Calculated properties

r2SCAN+SOC run on MoRh [P4/mmm, #123] finished: theoretical bandgap energy = 0.0 eV [experiment: MoRh (phase not stated): band gap = 0 eV (a metal, no gap)]
HSE06 hybrid DFT run on Ag2SiO3 [Pmmn] finished: theoretical bandgap energy = 1.2 eV
HSE06 hybrid DFT run on RuZn3, (100) film, about 7 Å thick, with Ag for the outermost Zn finished: theoretical bandgap energy = 0.0 eV
DFT (PBEsol) run on Sc2FeZnC [C2/m, #12] finished: theoretical bandgap energy = 0.0 eV
HSE06 hybrid DFT run on TiPdZnAl [F-43m, #216], (110) surface plane, slab thickness = 10.9 Å finished: theoretical bandgap energy = 0.0 eV
HSE06 hybrid DFT run on γ-Ag2WO4 [Fd-3m, #227] finished: theoretical bandgap energy = 3.3 eV [experiment: band gap = 3.21 eV (powder, diffuse reflectance)]
DSH run on CaIn2PbBr6 [R3, #146] finished: theoretical bandgap energy = 4.5 eV
WC run on AlGaSb2O8 [P2, #3] finished: theoretical bandgap energy = 1.5 eV
HISS run on LaPtGe3 [P2/m, #10], (100) surface plane, slab thickness = 8.5 Å finished: theoretical bandgap energy = 0.0 eV
r2SCAN+rVV10 run on hexagonal PdTe, (11-20) surface plane, slab thickness = 8.3 Å finished: theoretical bandgap energy = 0.0 eV [experiment: bulk PdTe (P63/mmc): band gap = 0 eV (a metal, no gap)]
HSEsol run on HfNb3In2 [P1] finished: theoretical bandgap energy = 0.0 eV
PBEsol+SOC run on UIr2Si2 [P4/nmm, #129], (100) surface plane, slab thickness = 6.1 Å (remark: not the ground state) finished: theoretical bandgap energy = 0.0 eV [experiment: bulk UIr2Si2 (CaBe2Ge2 type, P4/nmm): band gap = 0 eV (a metal, no gap)]
HSE12s run on CaRuIrSi2 [I-4m2] finished: theoretical bandgap energy = 0.0 eV
r2SCAN meta-GGA run on YMnGe, film, in (001) orientation,, slab thickness of about 14 Å, indexed in the ordered cell, Y atoms nearest the surface replaced with Mg finished: theoretical bandgap energy = 0.0 eV
HISS+SOC run on Cs2PoCl2Br4 [I4/mmm, #139], (101) surface plane, slab thickness = 12.5 Å finished: theoretical bandgap energy = 2.9 eV
HSE06 hybrid DFT run on Mg4Rh8Al3Si [Pm-3m, #221] finished: theoretical bandgap energy = 0.0 eV
r2SCAN meta-GGA run on CuAlSe2 [P4_2/m, #84], (101) surface plane, slab thickness = 8.3 Å finished: theoretical bandgap energy = 2.3 eV [experiment: bulk CuAlSe2 (I-42d): band gap = 2.6 eV]
HSE06 hybrid DFT run on RuPdGa2 [P4/mmm, #123], (110) surface plane, slab thickness = 10.8 Å finished: theoretical bandgap energy = 0.0 eV
HSE06 hybrid DFT run on Al3Ga2P5 [Imm2] finished: theoretical bandgap energy = 2.3 eV
HSE06 hybrid DFT run on Pt2Ni5Ga2 [C2/m], (110) surface, 13.5 Å film finished: theoretical bandgap energy = 0.0 eV
PBEsol+D3 run on Zn2SnGeAs4 [I-4, #82] finished: theoretical bandgap energy = 0.2 eV
DFT (PBEsol) run on Hf2Ni4ZnAl [P-3m1, #164] finished: theoretical bandgap energy = 0.0 eV
r2SCAN meta-GGA run on InAuAs2 [P-1, #2] finished: theoretical bandgap energy = 0.0 eV
PBEsol0 run on RbKTlFeO4 [I-4] (remark: not the ground state) finished: theoretical bandgap energy = 2.6 eV
DFT (PBEsol) run on Gd2Si2O7 [P2_1/c, #14], (010) surface plane, slab thickness = 11.0 Å finished: theoretical bandgap energy = 2.8 eV
DFT (PBEsol) run on Ba6Zn3InGe4 [C2, #5] finished: theoretical bandgap energy = 0.0 eV
r2SCAN meta-GGA run on La5TlSe3S [Cm, #8] finished: theoretical bandgap energy = 0.0 eV
HISS run on TiVO4 [I4_1md, #109] (remark: doubtful) finished: theoretical bandgap energy = 2.9 eV
HSE06 hybrid DFT run on NbRhPt3 [Cmcm, #63] finished: theoretical bandgap energy = 0.0 eV
DFT (PBEsol) run on La3RuIn, film, in (10-10) orientation,, slab thickness of about 13 Å, indexed in the ordered cell, La atoms nearest the surface replaced with Y finished: theoretical bandgap energy = 0.0 eV
HSE06 hybrid DFT run on HfZr2Ga2 [P4/mbm, #127] finished: theoretical bandgap energy = 0.0 eV
optB88-vdW run on ZrW2MoSe8 [Pmm2, #25] finished: theoretical bandgap energy = 0.0 eV